DFT results

* MoGe5N8 (space group Pm), middle pair: PBEsol+SOC total spin magnetic moment of the cell 2.082 Bohr magnetons, maximum local spin moment 1.733 Bohr magnetons, maximum absolute local orbital moment 0.041 Bohr magnetons
* Fe3Sn (space group #194): DFT (r2SCAN) magnetic moment per atom 1.89 μB/atom [experimental value: net moment 1.7 μB/atom (at 2 K, by SQUID magnetometry, on a single crystal)]
* TiCuAl (space group #107), neutral vacancy on the titanium sublattice, 27-site supercell: HISS density of states N(E) averaged over approximately E_F ± 0.4 eV 0.409 states/eV per atom
* FrK2H3 (space group P-3m1), (11-20) surface, 6.2 Å film: DFT (r2SCAN) specific surface energy 0.27 J m-2
* ZrTi5C6 (space group #164), neutral vacancy on the titanium sublattice (site 3 of 3), 48-site supercell: r2SCAN+rVV10 (remark: doubtful: the cell's symmetry or starting geometry may have kept it from a lower structure) density of states N(E) averaged over approximately E_F ± 0.4 eV 0.225 states/eV per atom
* Ta2SnSe4 (space group #44): DFT (r2SCAN) volume 23.9 Å^3/atom
* V3W3N4 (space group P4mm), neutral N vacancy (site 3 of 4), 40-atom cell, from the pure elements: MACE-MPA-0 (machine-learned potential) formation energy 0.55 eV
* BaZnCr2O8 (space group #148), neutral zinc-on-chromium antisite, 36-site supercell: hybrid DFT (HSE06) maximum change in position of a host atom 0.390 Å
* (0 0 1) Ca2Ag3In2 surface (space group #12), 6.5 Å thick film: DFT (PBEsol) specific surface energy 0.94 J m-2
* RuPt2CuAl2 (space group #115), neutral vacancy on the aluminum sublattice (site 2 of 2), 24-atom cell, μ_i = μ_i(pure element): vdW-DF2 (remark: doubtful: it includes the strain energy of another functional's geometry) formation energy 2.27 eV
* MgTiZn (space group #129): DFT (PBEsol) bulk modulus K 70 GPa
* (1 0 0) CaMgCu surface (space group #129), 8.5 Å thick film: DFT (PBEsol) density of states N(E) averaged over approximately E_F ± 0.2 eV 0.584 states/eV per atom